[DFT-PBEsol] Sr₃TaVO₈ (space group R3m): enthalpy of formation = -3.0 eV/atom
[DFT-HSE06] CuNiO2 (space group C2/m), -1% biaxial strain in the (001) plane (remark: doubtful): total magnetic moment per atom = 0.2 Bohr magnetons per atom
[PET-MAD-S 1.6 (machine-learned potential)] Ba₂ZnCu (space group P4/mmm): mean atomic volume = 32 Å^3/atom
[DFT-r2SCAN] LaPdSb (space group F4̄3m): effective mass of electrons = 0.49 m0
[r2SCAN+rVV10] Ge2STe (space group Pmn21): minimum optical phonon frequency ω_min at the Γ point (imaginary modes negative) = 32.37 1/cm
[SevenNet-0 (machine-learned potential)] Co₅Al₄Si (space group P4/mmm) (remark: without LO-TO splitting): highest Γ-point phonon frequency = 366 1/cm
[DFT-PBEsol] tetragonal strontium molybdate: Voigt–Reuss–Hill shear modulus = 33.89 GPa, E_VRH = 87.90 GPa, elastic stiffness c11 = 120.2 GPa, elastic stiffness c12 = 61.97 GPa, elastic stiffness c13 = 46.16 GPa, elastic stiffness c33 = 104.5 GPa; vs experiment: shear modulus = 36.37 GPa (298 K, Hill average from single-crystal elastic constants, ultrasonic pulse), Young's modulus = 87 GPa, C11 = 115.46 GPa (single crystal), C12 = 59.85 GPa (single crystal), C13 = 48 GPa (tetragonal, single crystal, 298 K), C33 = 104 GPa (tetragonal, single crystal, 298 K)
[DFT-PBEsol] Ti₂SiC (space group P4/mmm), [100] axis strained uniaxially by +1%: density of states within about 0.2 eV of the Fermi energy = 0.217 states/eV per atom, average vF = 3.253 10⁵ m/s, elastic strain energy = 0.823 meV/atom, uniaxial stress (+ tensile, − compressive) = 2.056 GPa
[DFT-HSE06] SrMgC₂O₆ (space group R3̄), +1% (0001) biaxial strain: calculated band gap Eg = 7.0 eV
[HISS] Mg₈SeSTe₆ (space group Pm): calculated band gap Eg = 3.7 eV
[HISS] 1T-Gd₂CCl₂: calculated band gap Eg = 1.3 eV; vs experiment: band gap = 0.39 eV (layered trigonal MXene-type, powder, UV-vis-NIR diffuse reflectance)
[WC] MgHf2Sn (space group P4/mmm): mean atomic volume = 21 Å^3/atom